* lanthanum zinc chromium oxide La$_2$ZnCrO$_6$ [R$\bar{3}$], gallium atom occupying a zinc lattice site (Ga$_{Zn}$), substitution level 1/4: DFT-r2SCAN unit-cell edge length a 5.558 Å, unit-cell edge length c 13.31 Å, average distance from the dopant site to its 6 nearest neighbors 1.980 Å, ΔV$_{atom}$/V$_{atom}$ -0.165 %
* Al$_2$Ga$_2$As$_3$Sb [Cmm2], neutral arsenic vacancy defect (Vac$_{As}$) (site 1 of 2), 32-atom supercell: DFT-r2SCAN average outward movement of the atoms coordinating the defect site -0.304 Å, greatest distance moved by any host atom 0.603 Å
* MgZr3N [Pm-3m], As substituting for N, 1 in 8: vdW-DF3-opt2 substitution energy 4.7 eV
* strontium platinum zinc antimonide SrPt$_4$ZnSb [P$\bar{1}$], neutral platinum self-interstitial (Pt$_{i}$), relative to the pure elements, supercell of 42 atoms: rev-vdW-DF2 (remark: doubtful: it includes the strain energy of another functional's geometry) formation energy 3.0 eV
* cobalt copper oxide CoCuO$_3$ [R$\bar{3}$]: DFT (LDA) density of electronic states g(E) within roughly 0.4 eV on either side of the Fermi level 0.848 states/eV per atom
* sodium rhodium sulfide NaRhS$_2$ [P$\bar{3}$m1], (11$\bar{2}$0) face, film thickness 5.4 Å: rSCAN (remark: doubtful: it includes the strain energy of another functional's geometry) E$_{surf}$ 1.1 J/m2
* L12 Ru$_3$Nb, zinc atom occupying a niobium lattice site (Zn$_{Nb}$), substitution level 1/8: DFT-PBEsol substitution energy 1.9 eV
* CsCl-type FeSi: DFT-HSE06 (remark: doubtful: it includes the strain energy of another functional's geometry) formation enthalpy 0.0 eV per atom [experimental value: FeSi (P213): formation enthalpy = -80.33 kJ/mol (298 K)]
* Mg5AgIn4 [P4/mmm]: DFT-PBEsol density of electronic states g(E) within roughly 0.2 eV on either side of the Fermi level 0.383 states/eV per atom, VRH shear modulus G 11.08 GPa, Young's modulus (Voigt–Reuss–Hill average) 30.87 GPa, elastic tensor component C$_{11}$ 58.08 GPa, elastic tensor component C$_{12}$ 36.94 GPa, elastic tensor component C$_{13}$ 47.34 GPa
* Y-Zn-Ga compound Y$_3$Zn$_2$Ga, (110)-oriented film, ~8 Å thick: DFT-HSE06 calculated band-gap energy 0.0 eV
* wurtzite BP [P6$_3$mc], lithium atom occupying a boron lattice site (Li$_{B}$), substitution level 1/24: r2SCAN+rVV10 calculated width of the largest electronic gap close to E$_F$ 0.891 eV, calculated highest occupied to lowest unoccupied eigenvalue gap 0.000 eV [experimental value: undoped BP (F-43m): band gap = 2.0 eV (298 K)]
* Cd2SeTe [I-42d]: r2SCAN+D3(BJ) calculated minimum direct band gap 1.019 eV
* Ti-Rh-Pd compound Ti$_4$RhPd [P4/mmm], neutral rhodium vacancy defect (Vac$_{Rh}$), 54-atom supercell: DFT-HSE06 density of electronic states g(E) within roughly 0.4 eV on either side of the Fermi level 0.508 states/eV per atom
* uranium arsenide UAs [Pm$\bar{3}$m], (110) face, film thickness 12.2 Å: r2SCAN+SOC magnetic moment per atom 1.4 μB per atom
* Sr-Ga-Bi compound SrGaBi [Pnma], (100) face, film thickness 12.5 Å: MACE-MPA-0 (machine-learned potential) E$_{surf}$ 0.6 J/m2
* Hf-In compound Hf$_5$In [P4/mmm]: DFT-PBEsol density of electronic states g(E) within roughly 0.4 eV on either side of the Fermi level 1.062 states/eV per atom
* tetragonal SrTiO3 [I4/mcm], Mo substituting for Ti, 1 in 8: DFT-HSE06 calculated width of the largest electronic gap close to E$_F$ 1.733 eV, calculated highest occupied to lowest unoccupied eigenvalue gap 0.906 eV, total spin moment per cell 2 Bohr magnetons, highest spin moment of any atom 1.107 Bohr magnetons [experimental value: undoped SrTiO3 (perovskite, I4/mcm): band gap = 3.22 eV (single crystal, 8 K, photoluminescence)]
* Nb5Pd2 [I4/mmm]: DFT-r2SCAN unit-cell edge length a 3.302 Å, unit-cell edge length c 22.02 Å
* indium aluminum antimonide In$_2$Al$_5$Sb$_7$ [Imm2], neutral aluminum vacancy defect (Vac$_{Al}$) (site 2 of 3), relative to the pure elements, supercell of 28 atoms: DFT-PBEsol formation energy 2.3 eV
* Al$_2$Ga$_3$P$_4$Sb(010) surface [Imm2], film thickness 7.9 Å: DFT-HSE06 average nearest-neighbour interatomic distance 2.371 Å, z$_{max}$ − z$_{min}$ of the slab's atomic positions 6.964 Å, shortest interatomic distance 2.329 Å
* Sc-Mn-Al compound ScMn$_4$Al$_8$ [C2/m]: DFT-HSE06 density of electronic states g(E) within roughly 0.4 eV on either side of the Fermi level 0.320 states/eV per atom
* gallium aluminum arsenide Ga$_4$AlAs$_5$ [Cm], neutral arsenic vacancy defect (Vac$_{As}$) (site 3 of 5), relative to the pure elements, supercell of 30 atoms: MS2 (remark: doubtful: it includes the strain energy of another functional's geometry) formation energy 3.6 eV
* titanium aluminum nitride TiAlN [I$\bar{4}$m2], vanadium atom occupying a titanium lattice site, substitution level 1/10: DFT-r2SCAN unit-cell edge length c 8.097 Å, average distance from the dopant site to its 3 nearest neighbors 1.975 Å, ΔV$_{atom}$/V$_{atom}$ -0.656 %
* Nb-Fe compound Nb$_2$Fe [I4/mmm], (100) face, film thickness 7.8 Å: DFT-PBEsol E$_{surf}$ 2.7 J/m2